Computed values

| compound | space group | case | experiment | method | result |
|---|---|---|---|---|---|
| Cr5Al2CN2 | R-3m | on the lattice of Ti5Al2CN2 | - | r²SCAN | electronic density of states near the Fermi level (within about 0.2 eV) 0.494 states/eV per atom; DOS spin polarization near EF 32.40 %; highest spin magnetic moment among all atomic sites 2.756 μB |
| CoPt2Pd2 | I4/mmm | at 10 GPa | - | SevenNet-l3i5 (machine-learned potential) | cell volume per atom 13.9 Å³ per atom |
| In4HgS3 | P2/c | - | - | GGA-PBEsol | electronic density of states near the Fermi level (within about 0.4 eV) 0.301 states/eV per atom |
| NS2 | P42nm | - | - | rev-vdW-DF2 | cell volume per atom 19.2 Å³ per atom |
| W2CrTe4Se2 | P3m1 | spins ferromagnetic | - | rev-vdW-DF2 | electronic density of states near the Fermi level (within about 0.4 eV) 0.428 states/eV per atom; DOS spin polarization near EF 28.37 %; highest spin magnetic moment among all atomic sites 2.352 μB |
| EuNi4Sb2 | R-3m | - | - | HSE12s | calculated bandgap 0.00 eV |
| Sc2Ru4GaZn | P4/mmm | - | - | GGA-PBEsol | cell volume per atom 14.5 Å³ per atom |
| Al5N3O3 | Pmm2 | - | - | GW (G0W0@r2SCAN) | calculated bandgap 5.72 eV |
| CoGa2S4 (cobalt thiogallate) | P-3m1 | - | - | r2SCAN+rVV10 | elastic modulus C13 15.53 GPa; elastic modulus C33 54.57 GPa; elastic modulus C44 9.56 GPa; highest spin magnetic moment among all atomic sites 1.073 μB; polycrystalline Poisson's ratio ν (Hill average) 0.323 |
| C6H8O5 | P2/c | at 4 GPa | C6H8O5 (P2/c) at ambient pressure: volume = 8.54 Å³/atom (203 K, diffraction) | r2SCAN+D3(BJ) | cell volume per atom 7.1 Å³ per atom |
| PbSn2Se3 | Immm | +1.5% biaxial strain in the (001) plane | - | optPBE-vdW | E(ε) − E(0) 3.170 meV atom⁻¹; mean in-plane stress (negative in compression) 1.191 GPa |
| NaSc2BiO6 | R3 | - | - | GGA-PBEsol | total (electronic + ionic) dielectric constant 15.2 |